| compound | space group | system | measured | functional | remark | result |
|---|---|---|---|---|---|---|
| PbMgS2 | P3m1 | - | - | PBE | - | computed energy band gap 0.58 eV |
| MgGe3Zn2O6 | P3m1 | - | - | rVV10 | - | cell volume per atom 14.8 Å³ per atom |
| cubic CaTiO3 | Pm-3m | - | CaTiO3 (Pnma): volume 11.17 Å³/atom (298 K, diffraction) | PBE | - | cell volume per atom 11.7 Å³ per atom |
| rubidium chloride | Fm-3m | lattice parameters set to KCl values | unstrained RbCl (Fm-3m): band gap 8.29 eV | GW (G₀W₀@PBEsol) | - | computed energy band gap 8.18 eV |
| Ni12Eu2P7 | P-6 | - | - | PBE+U | - | magnetic moment 0.00 μB per atom |
| TiAl | P-6m2 | - | - | PBEsol | - | DOS within ~0.2 eV of E_F 1.245 states/eV per atom; mean Fermi speed 2.949 10⁵ m/s |
| GaBSb2 | P-6m2 | - | - | rev-vdW-DF2 | - | cell volume per atom 22.5 Å³ per atom |
| WRe2SnTe8 | Pm | at 2 GPa | - | PBE+D3(BJ) | - | cell volume per atom 24.2 Å³ per atom |
| NiCoO2 | P2/m | -3% (010) biaxial strain, out-of-plane dimension fixed | - | PBE | doubtful: the run may have ended in a false, metastable or unconverged electronic or spin state | computed energy band gap 0.00 eV |
| germanium monosulfide | - | 2D sheet, -1.2% in-plane biaxial strain | - | PBEsol | - | average electron effective mass 0.15 mₑ |
| InRbS2 | I4/mcm | - | - | WC | - | E_f -1.02 eV atom⁻¹ |
| CdSnH3F3 | Pmmm | - | - | SevenNet-l3i5 (machine-learned potential) | - | E_f -0.91 eV atom⁻¹ |
| RuCu2Al | R-3m | - | - | PBE | - | cell volume per atom 13.0 Å³ per atom |
| BiSbSe3 | Cm | 6 GPa | - | PBE+D3(BJ) | - | longest Se bond length in the first coordination shell 2.985 angstrom; volume change -11.66 % |
| BiSe3 | P4/mmm | lattice parameters set to AuSe3 values | - | PBE+D3(BJ) | - | computed energy band gap 0.00 eV |
| Zn2MnLa | P4/mmm | (001)-plane biaxial strain: -2.25% | - | r2SCAN | - | DOS within ~0.2 eV of E_F 0.645 states/eV per atom; mean Fermi speed 4.658 10⁵ m/s; spin polarization near E_F -1.06 %; largest atomic spin magnetic moment 3.740 μB |